First-principles data

When CdS (P63mc) at ambient pressure is measured, the volume is 25.12 Å³/atom (diffraction). GGA-PBEsol gives wurtzite CdS (P63mc) (at 4 GPa) an average volume per atom of 23 Å^3/atom.
Measurements on ZnLa (Pm-3m) find a volume of 26.37 Å³/atom (diffraction). GGA-PBEsol predicts that CsCl-type ZnLa (Pm-3m) has an average volume per atom of 25 Å^3/atom.
As measured, NbC (Fm-3m) has a volume of 11.16 Å³/atom (diffraction). DFT-LDA gives rock-salt NbC (Fm-3m) an average volume per atom of 11 Å^3/atom.
In the lab, TiN (Fm-3m) shows a volume of 9.51 Å³/atom (diffraction). PW91 gives delta-titanium nitride an average volume per atom of 10 Å^3/atom.
Experiment gives Mg (P63/mmc) a volume of 23.24 Å³/atom (diffraction). LAK predicts that alpha-magnesium has an average volume per atom of 22 Å^3/atom.
Experiment gives GaN (P63mc) a volume of 11.52 Å³/atom (diffraction). GFN1-xTB (tight binding) predicts that hexagonal gallium nitride has an average volume per atom of 13 Å^3/atom.
GGA-PBEsol gives rhombohedral Al$_{2}$YScN$_{4}$ (R3m) an average volume per atom of 11 Å^3/atom.
In experiments on Li (Fm-3m), the volume is 21.35 Å³/atom (diffraction). vdW-DF2 gives Li (Fm-3m) an average volume per atom of 19 Å^3/atom.